Computed values

| Compound | Space group | System | Theory | Mean atomic volume [Å^3/atom] | experiment |
|---|---|---|---|---|---|
| Ga₄N₃As | P3m1, no. 156 | - | GFN1-xTB (tight binding) | 15.7 | - |
| L12 TaCo₃ | Pm3̄m, no. 221 | - | LDA | 11.2 | volume = 12.36 Å³/atom (diffraction) |
| ordered InSb₀.₅As₀.₅ | Pmm2, no. 25 | - | PET-OMAD-S+D3(BJ) (machine-learned potential) | 30.3 | - |
| AlB2N2P | Cm | -1% biaxial strain in the (001) plane | PBE+D3(BJ) | 11.0 | - |